Calculated properties

| crystal | symmetry | case | experimental value | theory | remark | result |
|---|---|---|---|---|---|---|
| In2Ga5P6As | P1, No. 1 | point defect Al_{In} (next to 2 As and 2 P), sublattice concentration 1/4 | - | DFT (r2SCAN) | - | lattice constant a 3.939 Å; lattice constant b 8.833 Å; lattice constant c 9.669 Å; mean distance from the doped site to its 4 nearest neighbours 2.404 Å; change in volume per atom -1.591 % |
| hexagonal YGaO3 | P63cm, No. 185 | point defect Se_{Ga}, sublattice concentration 1/6 | - | hybrid DFT (HSE06) | - | lattice constant a 6.152 Å; lattice constant c 11.55 Å; mean distance from the doped site to its 5 nearest neighbours 2.206 Å; change in volume per atom 3.107 % |
| WP2 | Cmc21, No. 36 | point defect Te_{P} (4-fold site), sublattice concentration 1/24 | - | DFT (r2SCAN) | - | lattice constant a 3.196 Å; lattice constant b 11.26 Å; lattice constant c 5.027 Å; mean distance from the doped site to its nearest neighbour 2.394 Å; change in volume per atom 1.896 % |
| GaBP2 | Pmc21, No. 26 | point defect Ge_{Ga}, sublattice concentration 1/8 | - | DFT (r2SCAN) | - | lattice constant a 3.464 Å; lattice constant b 6.234 Å; lattice constant c 5.784 Å; mean distance from the doped site to its 4 nearest neighbours 2.343 Å; change in volume per atom 0.048 % |
| 4H-SiC | - | point defect Ti_{Si} (site 1 of 2), 25% Ti substitution | - | hybrid DFT (HSE06) | - | lattice constant a 3.134 Å; lattice constant c 10.30 Å; mean distance from the doped site to its 4 nearest neighbours 1.990 Å; change in volume per atom 6.465 % |
| CaYRhPd | F-43m, No. 216 | point defect Au_{Pd}, sublattice concentration 1/8 | - | DFT (r2SCAN) | - | lattice constant a 6.904 Å; mean distance from the doped site to its 8 nearest neighbours 3.015 Å; change in volume per atom 0.514 % |
| NiSnF6 | R-3, No. 148 | - | a = 5.152, c = 13.763 Å | DFT (r2SCAN) | - | lattice constant a 5.076 Å; lattice constant c 13.84 Å |
| Ti4Ta3NbC8 | P-1, No. 2 | - | - | DFT (r2SCAN) | - | lattice constant a 3.116 Å; lattice constant b 5.396 Å; lattice constant c 10.30 Å |
| V2Al3 | C2/m | Ge substituting for Al (14-fold site), 5.56% Ge | - | DFT (r2SCAN) | - | lattice constant a 9.109 Å; lattice constant b 3.390 Å; lattice constant c 6.404 Å; mean distance from the doped site to its 14 nearest neighbours 2.856 Å; change in volume per atom -0.257 % |
| AmOCl | P4/nmm, No. 129 | - | a = 4 Å, density 8.96 g/cm³ (tetragonal, 298 K) | DFT-PBEsol | - | lattice constant a 3.946 Å; lattice constant c 6.682 Å; density 9.402 g/cm³; mean distance to the nearest neighbour 2.541 Å; shortest distance between two atoms 2.296 Å |
| HfNbTi3C5 | R3m, No. 160 | - | - | DFT (r2SCAN) | - | lattice constant a 3.135 Å; lattice constant c 38.22 Å |
| Ag8In | I4/mmm, No. 139 | - | - | DFT (r2SCAN) | - | lattice constant a 8.752 Å; lattice constant c 4.171 Å; density 10.16 g/cm³; mean distance to the nearest neighbour 2.897 Å; shortest distance between two atoms 2.880 Å |
| Fe7Co2 | P-3m1, No. 164 | - | - | DFT (r2SCAN) | - | lattice constant a 4.011 Å; lattice constant c 7.408 Å; density 8.186 g/cm³; mean distance to the nearest neighbour 2.444 Å; shortest distance between two atoms 2.434 Å |
| chalcopyrite CdSnAs2 | I-42d, No. 122 | point defect Cu_{Sn}, sublattice concentration 1/8 | - | DFT (r2SCAN) | - | lattice constant a 6.098 Å; lattice constant c 11.90 Å; mean distance from the doped site to its 4 nearest neighbours 2.368 Å; change in volume per atom -2.592 % |
| Ga2AlPAs2 | C2, No. 5 | point defect Si_{Al}, sublattice concentration 1/6 | - | DFT (r2SCAN) | - | lattice constant a 5.604 Å; lattice constant b 16.76 Å; lattice constant c 5.597 Å; mean distance from the doped site to its 4 nearest neighbours 2.377 Å; change in volume per atom -0.161 % |
| CaLaAuZn | F-43m, No. 216 | point defect Ni_{Au}, sublattice concentration 1/8 | - | DFT (r2SCAN) | - | lattice constant a 7.367 Å; mean distance from the doped site to its 8 nearest neighbours 3.134 Å; change in volume per atom -1.065 % |
| Ni6GeTe2 | I4mm, No. 107 | - | - | DFT (r2SCAN) | - | lattice constant a 3.715 Å; lattice constant c 18.75 Å |
| Ba2LaRuO6 | P-1, No. 2 | - | - | DFT (r2SCAN) | not the ground state | lattice constant a 6.025 Å; lattice constant b 6.026 Å; lattice constant c 6.061 Å |
| Ba3InSb2O9 | P-3m1 | - | - | DFT (r2SCAN) | - | lattice constant a 5.911 Å; lattice constant c 7.237 Å |
| Fe2CoGe | F-43m, No. 216 | point defect Mo_{Ge}, 25% Mo substitution | - | DFT (r2SCAN) | doubtful | lattice constant a 5.722 Å; mean distance from the doped site to its 8 nearest neighbours 2.479 Å; change in volume per atom 1.845 % |
| NiGa5 | I4/mcm, No. 140 | point defect Au_{Ni}, sublattice concentration 1/4 | - | DFT (r2SCAN) | - | lattice constant a 6.339 Å; lattice constant c 9.760 Å; mean distance from the doped site to its 10 nearest neighbours 2.709 Å; change in volume per atom 3.883 % |
| ZrO2 | P42/nmc, No. 137 | point defect Gd_{Zr}, sublattice concentration 1/8 | - | DFT-PBEsol | - | lattice constant a 3.622 Å; lattice constant c 5.174 Å; mean distance from the doped site to its 4 nearest neighbours 2.284 Å; change in volume per atom 2.038 % |
| chalcopyrite CuBSe2 | I-42d, No. 122 | - | - | hybrid DFT (HSE06) | - | lattice constant a 5.324 Å; lattice constant c 9.579 Å; density 5.682 g/cm³; mean distance to the nearest neighbour 2.161 Å; shortest distance between two atoms 2.079 Å |
| ZrTiTa2N4 | Pmm2, No. 25 | point defect Nb_{Zr}, at a (001) biaxial strain of -1% (ordered structure's axes), site fraction 1/4 | - | DFT-PBEsol | - | lattice constant a 2.962 Å; lattice constant b 5.356 Å; lattice constant c 5.203 Å; mean distance from the doped site to its 6 nearest neighbours 2.186 Å; change in volume per atom -0.623 % |